First-principles data

Within DFT (r2SCAN), 12L-perovskite Ba4GdIr3O12 is found to have a magnetization M of 0.0 Bohr magnetons per atom.
Within DFT (r2SCAN), the Mössbauer signal from 121Sb nuclei in Na4Ni3Sb2O10 (space group C2/m, no. 12) is found to have an isomeric shift of Sb referred to InSb of 6.94 mm/s, an electric quadrupole interaction parameter eQV_zz for antimony of 4.47 mm/s, a Vzz at the Sb nucleus of -10.2 ×10²¹ V/m² and an electric field gradient asymmetry η at the antimony nucleus of 0.21.
Within DFT (r2SCAN), Sc3PtN (space group Pnma, no. 62) is found to have a volume-normalised absorption cross-section of a small spherical particle in water over 400–700 nm of 15 μm²/μm³ and a volume-normalised absorption cross-section of a small spherical particle in water over 700–1350 nm of 9.4 μm²/μm³.
Within r2SCAN+rVV10, PtGaTe4 (space group C2/m, no. 12) is found to have a first-neighbor distance r(Pt–Te) of 2.71 angstrom and a first-neighbor distance r(Ga–Te) of 2.79 angstrom.
HfZr2TaN (space group P4/mmm, no. 123) was studied in DFT (r2SCAN), where its maximum ρλ over the transport axes equals 12.1 ×10⁻¹⁶ Ω m².
Within DFT (r2SCAN), La4RuIn12 (space group Im-3m, no. 229) is found to have a heat of formation of -0.6 eV atom⁻¹.
SrAuGa3 (space group Cmcm, no. 63) was studied in DFT (r2SCAN) (remark: metallic, and in good metals electrons carry most of the heat), where its Pugh's ratio B/G equals 2.24, its longitudinal speed of sound equals 3.75 km/s, its S-wave velocity VS equals 1.98 km/s, its mean sound velocity vm equals 2.22 km/s, its Debye temperature θD equals 239 K and its theoretical minimum κL equals 0.56 W/(m·K).
Within DFT (r2SCAN), MgPtSc2O6 (space group R-3, no. 148) is found to have a number of electrons in occupied 5d states per Pt atom of 7.6, a barycentre of the filled part of the Pt 5d band referenced to the valence band edge Ev of -3.64 eV, a number of electrons in occupied 3d states per Sc atom of 1.2, a barycentre of the filled part of the Sc 3d band referenced to the valence band edge Ev of -3.42 eV, a number of electrons in occupied 2p states per O atom of 5.0 and a barycentre of the filled part of the O 2p band referenced to the valence band edge Ev of -3.17 eV.
Within DFT (r2SCAN), Ca2MgPt7P3 (space group I-4m2, no. 119) is found to have a 11 component of the elastic stiffness tensor in Voigt notation of 238 GPa, a 12 component of the elastic stiffness tensor in Voigt notation of 118 GPa, a 13 component of the elastic stiffness tensor in Voigt notation of 124 GPa, a 33 component of the elastic stiffness tensor in Voigt notation of 241 GPa, a 44 component of the elastic stiffness tensor in Voigt notation of 54.6 GPa and a 66 component of the elastic stiffness tensor in Voigt notation of 62.5 GPa.
PuSnO (space group P4/nmm, no. 129) was studied in DFT (r2SCAN), where its computed Eg equals 0.0 eV.
Zn2Ge2AsP3 (space group C2, no. 5) was studied in DFT (r2SCAN), where its magnitude of CQ(Ge) equals 1.72 MHz, its Ge NQR frequency ν_NQR (highest line) equals 0.282 MHz, its Vzz at the As nucleus equals -18.8 ×10²¹ V/m², its electric field gradient asymmetry η at the arsenic nucleus equals 0.70, its magnitude of CQ(As) equals 142 MHz and its As NQR frequency ν_NQR (highest line) equals 76.3 MHz.
Within r2SCAN+rVV10, BaY2Se3 (space group P-3m1) is found to have a number of electrons in occupied 5p states per Ba atom of 6.0, an EF-referenced center of mass of the occupied Ba 5p partial DOS of -14.56 eV, a number of electrons in occupied 4d states per Y atom of 2.1, a number of electrons in occupied 4p states per Se atom of 4.8 and an EF-referenced center of mass of the occupied Se 4p partial DOS of -4.70 eV.
Li4YOsO6 (space group C2, no. 5) was studied in DFT (r2SCAN), where its energy offset ΔE to the next same-spin valence band equals 0.01 eV.
Within r2SCAN+rVV10, AgCoTe4 (space group C2/m) is found to have a shear modulus G of 27.2 GPa, a modulus of elasticity of 68.9 GPa, a Poisson's ratio σ of 0.26, a mass density of 7.53 g/cm3, a K of 47.7 GPa and an A^U of 0.69.
Sc2ZrRh3 (space group P4/mmm) was studied in DFT (r2SCAN), where its width of the hyperbolic frequency range equals 0.00 eV and its average interband contribution to Im(ε) in the 800–2500 nm range equals 28.
Within DFT (r2SCAN), Ti2RuZn (space group P4/mmm, no. 123) is found to have a 11 component of the elastic stiffness tensor in Voigt notation of 308 GPa, a 12 component of the elastic stiffness tensor in Voigt notation of 102 GPa, a 13 component of the elastic stiffness tensor in Voigt notation of 124 GPa, a 33 component of the elastic stiffness tensor in Voigt notation of 211 GPa, a 44 component of the elastic stiffness tensor in Voigt notation of 89.8 GPa and a 66 component of the elastic stiffness tensor in Voigt notation of 102 GPa.
Within DFT (r2SCAN), SnP2O7 (space group P21/c) is found to have a shear modulus G of 32.3 GPa, a modulus of elasticity of 78.2 GPa, a Poisson's ratio σ of 0.21, a mass density of 3.55 g/cm3, a K of 43.5 GPa and an A^U of 1.4.
Experimentally, YbPtGe (Pnma) has a band gap of 0 eV (a metal, no gap). YbPtGe (space group Pnma, no. 62) was studied in DFT (r2SCAN), where its computed Eg equals 0.0 eV.
Within DFT (r2SCAN), FeRh2Ir9 (space group P4/mmm) is found to have a magnetization M of 0.0 Bohr magnetons per atom.
AgHg2AlSe4 (space group I-42m) was studied in hybrid DFT (HSE06), where its computed smallest direct band-gap energy Eg,dir equals 0.99 eV, its computed E_gap with SO coupling equals 0.90 eV and its computed smallest direct gap including spin–orbit coupling (SOC) equals 0.90 eV.
Within DFT (r2SCAN), Er5Pt2Bi (space group I4/mcm, no. 140) is found to have a 11 component of the elastic stiffness tensor in Voigt notation of 97.8 GPa, a 12 component of the elastic stiffness tensor in Voigt notation of 57.7 GPa, a 13 component of the elastic stiffness tensor in Voigt notation of 64.1 GPa, a 33 component of the elastic stiffness tensor in Voigt notation of 78.5 GPa, a 44 component of the elastic stiffness tensor in Voigt notation of 41.2 GPa and a 66 component of the elastic stiffness tensor in Voigt notation of 29.8 GPa.
Rb6At2Cl3 (space group C2/m, no. 12) was studied in r2SCAN+rVV10, where its number of electrons in occupied 4p states per Rb atom equals 6.0, its EF-referenced center of mass of the occupied Rb 4p partial DOS equals -13.27 eV, its number of electrons in occupied 6p states per At atom equals 5.7, its EF-referenced center of mass of the occupied At 6p partial DOS equals -3.97 eV, its number of electrons in occupied 3p states per Cl atom equals 5.8 and its EF-referenced center of mass of the occupied Cl 3p partial DOS equals -5.26 eV.
LiTlGa2Cl8 (space group R-3) was studied in r2SCAN+rVV10, where its atomic volume equals 24 Å³/atom.
Within r2SCAN+rVV10, MnZrTe3 (space group P2_1/m, no. 11) is found to have a me* of 0.66 m_e.